When Cu2La2O5 in Cc, no. 9 is calculated with r2SCAN+U, the max. AM spin splitting is 0.15 eV, the average altermagnetic spin splitting is 0.029 eV and the energy of the lowest non-altermagnetic order relative to the lowest altermagnetic order is -2.2 meV per magnetic atom.
When IrCu2O4 in Fd-3m, no. 227 is calculated with DFT-r2SCAN, the crystallographic density Dx is 8.43 g/cm^3, the energy relative to competing phases is 393 meV per atom, the atomization energy per atom is 4.21 eV/atom and the D(EF) is 0.50 per eV per atom.
We ran DFT-r2SCAN on ordered Mg0.25Zn0.75Se in P-43m, no. 215 and found that its shear modulus G is 26 GPa and its elastic modulus (E) is 67 GPa.
We ran DFT-PBEsol on the (210) surface plane of CoFeB in Fmmm, no. 69 and found that its workfunction is 4.68 eV.
We ran DFT-r2SCAN on Co3VY in P4/nmm, no. 129 and found that its heat of formation is -0.05 eV/atom.
In experiments on MgGeO3 (C2/c), the volume is 10.88 Å³/atom (293 K, diffraction). We ran DFT-r2SCAN on CaIrO3-type MgGeO3 and found that its atomic volume is 9.1 A^3/atom.
We ran DFT-r2SCAN on the (010) surface of HfWO4 in P21/c and found that its γ_surf is 1.66 J/m^2.
When SrC2 in R-3m, no. 166 is calculated with DFT-r2SCAN, the bulk modulus B is 58 GPa.
We ran DFT-r2SCAN on W3InO9 in P-3m1, no. 164 and found that its net spin moment is 0.00 μ_B/atom.
We ran r2SCAN+U on ZrScCoO5 in P-1, no. 2 and found that its heat of formation is -3.03 eV/atom.
When Ba2CrRuO6 in P-3m1 is calculated with DFT-r2SCAN, the atomic volume is 13.0 A^3/atom.
As measured, Be2SiO4 (R-3) has a density of 2.96 g/cm³. We ran DFT-r2SCAN on Be2SiO4 in Pnnm and found that its crystallographic density Dx is 3.58 g/cm^3, its energy relative to competing phases is 159 meV per atom and its atomization energy per atom is 6.21 eV/atom.
We ran DFT-r2SCAN on OsIr2O6 in P42/mnm, no. 136 and found that its atomic volume is 10.6 A^3/atom.
We ran DFT-r2SCAN on HfSi3 in Pmma, no. 51 and found that its crystallographic density Dx is 6.04 g/cm^3, its energy relative to competing phases is 55 meV per atom, its atomization energy per atom is 5.47 eV/atom and its D(EF) is 0.15 per eV per atom.
We ran r2SCAN+rVV10 on CoMn3P3 in Pnma, no. 62 and found that its crystallographic density Dx is 6.08 g/cm^3, its energy relative to competing phases is 63 meV per atom, its atomization energy per atom is 4.28 eV/atom and its D(EF) is 0.42 per eV per atom.
When TiFe2O5 in C2/m, no. 12 is calculated with HSE06, on the structure from r2SCAN+U, the optical dielectric constant is 4.73.
When Al2GeSiTe6 in R3, no. 146 is calculated with r2SCAN+rVV10, the crystallographic density Dx is 5.24 g/cm^3, the energy relative to competing phases is 104 meV per atom, the atomization energy per atom is 3.35 eV/atom and the D(EF) is 0.16 per eV per atom.
When TaTiAlN4 in Cmc21, no. 36 is calculated with DFT-r2SCAN, the net spin moment is 0.00 μ_B/atom.
We ran AFQMC on cohesion (against r2SCAN) on Be5BO5N in P3m1, no. 156 and found that its auxiliary-field quantum Monte Carlo correction to the cohesive energy is -0.11 eV/atom.
When ordered GeSe0.8S0.2 in R-3m, no. 166 is calculated with r2SCAN+rVV10, the crystallographic density Dx is 5.09 g/cm^3, the energy relative to competing phases is 12 meV per atom, the atomization energy per atom is 3.66 eV/atom and the D(EF) is 0.05 per eV per atom.
When the (10-1) surface plane of Hg2S2O7 in P2, no. 3 is calculated with DFT-r2SCAN, the γ_surf is 0.13 J/m^2.
When SnMg3P2Se2 in Pmmm, no. 47 is calculated with r2SCAN+rVV10, the heat of formation is -0.87 eV/atom.
When BeB2C2 in Pmmn, no. 59 is calculated with DFT-r2SCAN, the net spin moment is 0.00 μ_B/atom.
Experiment gives AlP (F-43m) a bulk modulus of 95 GPa. We ran LAK on zinc-blende AlP in F-43m and found that its bulk modulus B is 90 GPa.